The (100) surface of La2BiN (P4/nmm) was studied in PET-MAD, on structures that it relaxed and DFT didn't (remark: on (100), N next to La, H to La and N), where its dissociation barrier of adsorbed NH3 (MLIP, on MLIP-relaxed structures) equals 0.57 eV and its transition-state energy for NH3 dissociation (MLIP energies and geometries) equals -0.39 eV.
Cu2Ti2Hf2C3 (P-3m1) was studied in a learned potential, on a structure that the potential relaxed and DFT didn't, where its equilibrium volume V_0 from ML force field relaxation only (no DFT relaxation) equals 12.93 Å³ per atom, its ΔE_f with both energy and relaxation from an ML potential instead of DFT equals -0.635 eV/atom and its ΔE_MLIP vs. competing phases (MLIP-relaxed, not DFT-relaxed) equals 109 meV per atom.
Within HSE06 hybrid DFT, LiY2AgTe4 (P3m1) is found to have a theoretical E_g^dir of 2.29 eV.
Ti4Cd2N3 (P63mc) was studied in r2SCAN meta-GGA, where its density equals 6.65 g/cm3, its energy relative to the most stable decomposition products equals 13 meV per atom, its atomization energy per atom equals 5.28 eV/atom and its density of states at the Fermi level equals 0.50 per eV per atom.
Within r2SCAN meta-GGA, NiSc2Si2(20-1) (C2/m) is found to have a surface formation energy of 1.28 J m⁻².
Li2NiO2 (P-3m1) was studied in r2SCAN+U, where its density equals 4.18 g/cm3 and its energy relative to the most stable decomposition products equals 0 meV per atom.
Within r2SCAN meta-GGA, La2WMoSb2O12 (P21) is found to have a ΔH_f of -2.47 eV/atom.
Within r2SCAN meta-GGA, ZnPd7Ca2P3(105) (I-4m2) is found to have a surface formation energy of 1.24 J m⁻².
Within r2SCAN+U, LiGaMo4O8 (F-43m) is found to have a highest magnetic moment on any atom of 1.66 Bohr magnetons, a μ_0M of 0.00 T and an energy of the lowest non-ferromagnetic order relative to the ferromagnetic state of -260 meV per magnetic atom.
HfInLiTeSe6 (C2) was studied in r2SCAN+rVV10, where its net spin moment equals 0.00 μB per atom.
Within vdW-DF-cx, Rh2Rb3I9 (P63/mmc) is found to have a density of 5.08 g/cm3 and an energy relative to the most stable decomposition products of 18 meV per atom.
When TiO2 (anatase, I41/amd) is measured, the smallest direct gap is 3.98 eV (experiment quoted from earlier work). When TiO2 (rutile, P42/mnm) is measured, the density is 4260 kg/m³, or 4.26 g/cm³ (298 K). TiO2 (titanium(IV) oxide) (C2/m) was studied in HSE06 hybrid DFT, where its theoretical E_g^dir equals 3.93 eV, its density equals 4.06 g/cm3 and its energy relative to the most stable decomposition products equals 57 meV per atom.
Within r2SCAN meta-GGA, MnPd4I (I4/mmm) is found to have a G-modulus of 18 GPa and a Young modulus of 48 GPa.
Within r2SCAN meta-GGA, Ir6Ru4Sb11Te9 (P1) is found to have a theoretical E_gap of 0.00 eV.
Within DFT (PBEsol), Hg2Zr2Hf2C3 (P-3m1) is found to have an incompressibility of 152 GPa.
Al4ZnPt4Si3 (R3m) was studied in revTPSS, where its ΔH_f equals -0.61 eV/atom.